Computed values

Within HSE06, cubic CuBC4N4 (copper(I) tetracyanoborate) (P-43m) is found to have a lattice parameter a of 5.442 angstrom, a density of 1.839 g/cm3 and an avg. NN distance rNN of 1.277 angstrom. When it is measured, a = 5.431 Å (X-ray diffraction) and the density is 1.849 g/cm³ (from X-ray cell).

hexagonal PtMo2Se2Te4 (P-6m2) (+1% biaxial strain in the (0001) plane) was studied in r²SCAN+rVV10, where its lattice parameter a equals 3.593 angstrom, its c-axis lattice parameter equals 20.67 angstrom, its density equals 7.582 g/cm3, its avg. NN distance rNN equals 2.672 angstrom, its shortest bond length from Te to its first coordination sphere equals 2.733 angstrom and its longest Te–X distance (X = first-shell neighbor) equals 2.733 angstrom.